DFT results

Compound  Space group  System  Method  Remark  Result  expt.
Pb3CdSeTe3  Amm2  -  HSE06  -  theoretical widest gap near the Fermi level 0.514 eV; theoretical gap between filled and empty levels 0.514 eV  -
Y2In3Al3N8  P-4  -  DD-r2SCANH  -  theoretical widest gap near the Fermi level 2.622 eV; theoretical gap between filled and empty levels 2.622 eV  -
Al6NP4As  Pm  neutral missing aluminum atom (site 2 of 6), 24-atom cell  HSE06  -  theoretical widest gap near the Fermi level 0.519 eV; theoretical gap between filled and empty levels 0.000 eV  -
Na3VBr6  C2  neutral missing bromine atom (site 2 of 3), 30-atom cell  HSE06  doubtful  theoretical widest gap near the Fermi level 1.634 eV  -
CsCaMnCl6  C2  -  GW (G₀W₀@r2SCAN)  doubtful  theoretical widest gap near the Fermi level 3.310 eV  -
Cd2GeAs4  Pnma  bismuth on the arsenic site (3-fold site), 1 in 16  HISS  doubtful: the k-points may have missed a band edge, or a crossing of bands  theoretical widest gap near the Fermi level 0.898 eV; theoretical gap between filled and empty levels 0.898 eV  -
AgCl  R3m  cadmium on the silver site (site 1 of 4), 1 in 16  HSE06  -  theoretical widest gap near the Fermi level 2.167 eV; theoretical gap between filled and empty levels 0.000 eV  undoped AgCl (Fm-3m): band gap 3.25 eV
InGa3PAs3  P1  lead on the gallium site (next to 3 As and 1 P), 1 in 12  HSE06  -  theoretical widest gap near the Fermi level 0.471 eV; theoretical gap between filled and empty levels 0.000 eV  -
CaMnGe2O7  C2  -  HSE06  -  theoretical widest gap near the Fermi level 2.786 eV; theoretical gap between filled and empty levels 2.786 eV; largest spin moment on one atom 2.733 μB  -
KLaTi2O6  P4/mmm  nitrogen on the oxygen site (site 3 of 3), 8.33% N  SCAN  -  theoretical widest gap near the Fermi level 0.708 eV; theoretical gap between filled and empty levels 0.542 eV  -
Fr2LiAlF6  P-3m1  -  HSE06  -  theoretical widest gap near the Fermi level 8.425 eV; theoretical gap between filled and empty levels 8.425 eV  -
Fr2TlAlF6  Fm-3m  -  HSE06  -  theoretical widest gap near the Fermi level 6.784 eV; theoretical gap between filled and empty levels 6.784 eV  -
SnGeSSe  Pm  -  SCAN0  -  theoretical widest gap near the Fermi level 1.402 eV; theoretical gap between filled and empty levels 1.402 eV  -
K3Ag3Sb2  R-3m  bismuth on the antimony site, 1 in 8  HISS+SOC  -  theoretical widest gap near the Fermi level 1.614 eV; theoretical gap between filled and empty levels 1.614 eV  -
CaMn2NAs  Cmcm  neutral missing arsenic atom, 30-atom cell  PBE0  -  theoretical widest gap near the Fermi level 1.025 eV; theoretical gap between filled and empty levels 1.025 eV; net spin moment of the cell 1 μB; largest spin moment on one atom 3.733 μB  -
RbVN2  Fd-3m  Nb substituting for V, 25% Nb  PBEsol  -  theoretical widest gap near the Fermi level 0.760 eV; theoretical gap between filled and empty levels 0.760 eV  -
Sr2Bi2O5  P21/c  -  HSE06  -  theoretical widest gap near the Fermi level 3.094 eV; theoretical gap between filled and empty levels 3.094 eV  -
CrVO4-type InPO4  -  thallium on the indium site, 1 in 6  WC  -  theoretical widest gap near the Fermi level 1.858 eV; theoretical gap between filled and empty levels 1.858 eV  undoped InPO4 (orthorhombic, Cmcm): band gap 4.5 eV
Ge3Si3N8  P3  Al substituting for Ge (site 1 of 2), 1 in 6  r2SCAN  -  theoretical widest gap near the Fermi level 3.878 eV; theoretical gap between filled and empty levels 0.000 eV  -
Cd4SeTe3  Pc  bismuth on the tellurium site (site 2 of 3), 1 in 12  DD-r2SCANH  doubtful  theoretical widest gap near the Fermi level 0.226 eV; net spin moment of the cell 1 μB; largest spin moment on one atom 0.304 μB  -
Zn3WN4  Pmn21  P substituting for N (site 3 of 3), 6.25% P  N12-SX  -  theoretical widest gap near the Fermi level 3.292 eV; theoretical gap between filled and empty levels 3.292 eV  undoped Zn3WN4 (Pmn21): band gap 4.0 eV (powder, diffuse reflectance)
BaCa2Br6  P-31m  neutral barium-on-calcium antisite defect, 27-atom cell  PBEsol  -  theoretical widest gap near the Fermi level 4.711 eV; theoretical gap between filled and empty levels 4.711 eV  -
MgPb2SnSe4  P-1  neutral missing selenium atom (next to 2 Mg, 3 Pb and 1 Sn), 32-atom cell  GW (G₀W₀@PBEsol)  -  theoretical widest gap near the Fermi level 0.677 eV; theoretical gap between filled and empty levels 0.677 eV  -
B3N2As  I-4m2  -  WC  -  theoretical widest gap near the Fermi level 0.762 eV; theoretical gap between filled and empty levels 0.762 eV  -